DFT results

Task: estimate the DFT-LDA result for F6IrNa2 (space group P-31m, No. 162) (at 5 GPa) (remark: doubtful: it relaxed to a cell whose proportions differ from the given one's by over 8%).
Answer: mean atomic volume 11.4 Å3/atom

Q: What does BLYP+D3(BJ) give for CuSiO3 (space group R3c)?
A: The mean atomic volume is 8.6 Å3/atom.
As measured, CuSiO3 (R-3) has a volume of 15.50 Å³/atom (diffraction).

Task: estimate the r2SCAN meta-GGA result for GeS2Sn (space group P4/mmm, No. 123).
Answer: mean atomic volume 22.1 Å3/atom

Q: What does r2SCAN meta-GGA give for Hg3Pb2SSe4 (space group R3m, No. 160) (remark: doubtful: the cells may differ in a second way, such as a distortion that only some of them made, so their differences needn't come from the stated change)?
A: The mean atomic volume is 29.5 Å3/atom.

Task: estimate the DFT (PBEsol) result for Pb2MgZnSe4 (space group Pm).
Answer: mean atomic volume 29.8 Å3/atom

Task: estimate the EAM (force field) result for Co4NiPd (space group P-6m2, No. 187).
Answer: mean atomic volume 11.8 Å3/atom

Task: estimate the r2SCAN meta-GGA result for At2Zn (space group I-42d, No. 122).
Answer: mean atomic volume 41.8 Å3/atom

Task: estimate the r²SCAN+rVV10 result for AlCa5Pb4 (space group P4/mmm, No. 123) (at 0.5 GPa).
Answer: mean atomic volume 28.1 Å3/atom

Q: What does r2SCAN meta-GGA give for IrPtCuAl3 (space group Cmmm)?
A: The mean atomic volume is 13.7 Å3/atom.

Task: estimate the PET-OMat-S (machine-learned potential) result for Ta3N5 (space group Cmcm) (-1.5% uniaxial strain along [001]).
Answer: mean atomic volume 12.9 Å3/atom
When unstrained Ta3N5 (Cmcm) is measured, the volume is 12.82 Å³/atom (diffraction).

Q: What does DFT (PBEsol) give for GaScBi2 (space group Ama2)?
A: The mean atomic volume is 27.9 Å3/atom.

Task: estimate the DFT (PBEsol) result for GaLi3N2 (space group Ia-3, No. 206) ((110) in-plane biaxial strain of -1%).
Answer: mean atomic volume 8.9 Å3/atom
When unstrained GaLi3N2 (Ia-3) is measured, the volume is 9.20 Å³/atom (diffraction).

Q: What does DFT-LDA give for H4GeNI3 (space group R3) (remark: doubtful: it relaxed to a cell whose proportions differ from the given one's by over 8%)?
A: The mean atomic volume is 21.1 Å3/atom.

Task: estimate the rVV10 result for AsSBr (space group P-1).
Answer: mean atomic volume 25.9 Å3/atom

Q: What does DFT-LDA give for In3MnSr (space group Pm-3m, No. 221)?
A: The mean atomic volume is 24.5 Å3/atom.

Q: What does DFT (PBEsol) give for AuF6Ir (space group R-3, No. 148)?
A: The mean atomic volume is 14.2 Å3/atom.

Q: What does PET-OMat-S (machine-learned potential) give for N4Ru2VW (space group P3m1, No. 156)?
A: The mean atomic volume is 9.9 Å3/atom.

Task: estimate the r2SCAN meta-GGA result for Co3Cu2Nb4Ni3 (space group Pm, No. 6) ((001) in-plane biaxial strain of -1.6%).
Answer: mean atomic volume 12.5 Å3/atom

Task: estimate the r2SCAN meta-GGA result for O6Pb2SnTi (space group Fm-3m, No. 225) ((001) in-plane biaxial strain of +0.75%).
Answer: mean atomic volume 13.0 Å3/atom

Task: estimate the r2SCAN meta-GGA result for AsC2V4Zn (space group P-6m2, No. 187).
Answer: mean atomic volume 11.8 Å3/atom

Q: What does AM05 give for AuNiPd2Sn2 (space group P3m1, No. 156)?
A: The mean atomic volume is 16.2 Å3/atom.

Q: What does r2SCAN meta-GGA give for As2CuLuMg (space group P3m1, No. 156)?
A: The mean atomic volume is 19.9 Å3/atom.

Q: What does PET-OMat-S (machine-learned potential) give for SnTe4Y2 (space group Cm, No. 8) (at 1.5 GPa)?
A: The mean atomic volume is 33.8 Å3/atom.

Task: estimate the r2SCAN meta-GGA result for Au2Se4SnSr (space group I222, No. 23) (at 4 GPa).
Answer: mean atomic volume 25.6 Å3/atom